compound  space group  system  method  remark  result  experimental value
YAuO(100)  No. 129  thickness t = 3.8 Å  HISS+SOC  -  theoretical Eg (direct) 2.734 eV  -
WMoS3Se  C2/m  -  HSEsol  -  theoretical Eg (direct) 1.946 eV; hole effective mass (harmonic mean over directions) 0.719 m_e  -
SrPb4Se5(010)  No. 71  thickness t = 6.1 Å  HSE06  -  theoretical Eg (direct) 1.847 eV  -
MgPbSSe(11-20)  No. 187  thickness t = 8.0 Å  HSE06  -  theoretical Eg (direct) 2.326 eV  -
perovskite YGaO3(100)  No. 62  thickness t = 8.3 Å  r2SCAN  -  theoretical Eg (direct) 3.250 eV  -
Na2ScO6I(11-20)  No. 148  thickness t = 5.5 Å  HSE06  -  theoretical Eg (direct) 3.240 eV  -
rhombohedral BaBiO3(11-20)  No. 148  thickness t = 6.2 Å  HSE06  -  theoretical Eg (direct) 2.309 eV  -
KN3  No. 166  -  r2SCAN+rVV10  doubtful: the result may owe much to the strain of another method's geometry  theoretical Eg (direct) 4.759 eV  -
Al4NP3(11-20)  No. 160  thickness t = 9.2 Å  optB88-vdW  -  theoretical Eg (direct) 1.491 eV  -
SrTiN2  P4/nmm  (100) surface, 9.6 Å film  HSE12+SOC  -  theoretical Eg (direct) 2.920 eV  bulk SrTiN2 (P4/nmm): band gap 1.63 eV (polycrystal, optical absorption edge)
InGa3N3As(010)  No. 8  thickness t = 5.2 Å  HSE06  -  theoretical Eg (direct) 1.344 eV  -
Ga4NP2As  No. 8  -  HSE12  -  theoretical Eg (direct) 0.714 eV  -
CsCdBiBr6(11-20)  No. 149  thickness t = 14.5 Å  r2SCAN  -  theoretical Eg (direct) 3.406 eV  -
RhGeTe(100)  No. 61  thickness t = 9.5 Å  r2SCAN  -  theoretical Eg (direct) 0.298 eV  -
scheelite-type ScVO4(101)  -  thickness t = 4.4 Å  HISS  -  theoretical Eg (direct) 5.842 eV  bulk ScVO4 (I41/amd): optical gap 3.49 eV (77 K, lowest band of the luminescence excitation spectrum)
avogadrite (KBF4)  -  (100)-oriented surface, thickness t = 4.3 Å  r2SCAN  -  theoretical Eg (direct) 8.586 eV  -
HfSnSe4  No. 11  two-dimensional crystal, 2 ML  r2SCAN+D3(BJ)  -  theoretical Eg (direct) 1.331 eV  -
CuCoS2(11-20)  No. 166  thickness t = 8.3 Å  r2SCAN+rVV10  -  theoretical Eg (direct) 0.319 eV  -
CuAlSe2  R3m  -  HSE06  doubtful  theoretical Eg (direct) 0.223 eV  CuAlSe2 (chalcopyrite, I-42d): band gap 2.67 eV
BeZnS2(010)  No. 8  thickness t = 9.0 Å  HISS  -  theoretical Eg (direct) 4.627 eV  -
Na3NbSe4  I-43m  (001) surface, 18.4 Å film  PBEsol  -  theoretical Eg (direct) 1.288 eV  -
RbHg2InTe4  I222  -  HSE06  -  theoretical Eg (direct) 2.143 eV  -
SrScCuTe3  P21/m  (010) surface, 4.2 Å film  HSEsol  -  theoretical Eg (direct) 2.801 eV  -
Ca4GeS5  -  (100) film, about 9 Å thick (on the ordered crystal's own axes)  HSE06  -  theoretical Eg (direct) 3.254 eV  -
MgCdHg3Te5(010)  No. 44  thickness t = 9.2 Å  r2SCAN  -  theoretical Eg (direct) 1.220 eV  -
CdHg3Te4(11-20)  No. 160  thickness t = 6.9 Å  r2SCAN  -  theoretical Eg (direct) 1.169 eV  -
HfGeN2O(010)  No. 9  thickness t = 6.2 Å  HSE06  doubtful: the cells may differ in a second way, such as a distortion that only some of them made, so their differences needn't come from the stated change  theoretical Eg (direct) 3.158 eV  -
Hg2ZnTe3  P3m1  (11-20) surface, 6.7 Å film  HSE12s  -  theoretical Eg (direct) 1.738 eV  -
SnZrBr6  No. 12  two-dimensional crystal, 1 monolayer  HISS+SOC  -  theoretical Eg (direct) 3.019 eV; hole effective mass (harmonic mean over directions) 0.291 m_e  -
Cs2PoCl2Br4  I4/mmm  (101) surface, 12.5 Å film  HSE06  -  theoretical Eg (direct) 3.789 eV  -
LaAlWO6(11-20)  No. 149  thickness t = 7.6 Å  r2SCAN  -  theoretical Eg (direct) 3.195 eV  -
InCu3O2(110)  No. 64  thickness t = 6.9 Å  HSEsol  -  theoretical Eg (direct) 1.043 eV  -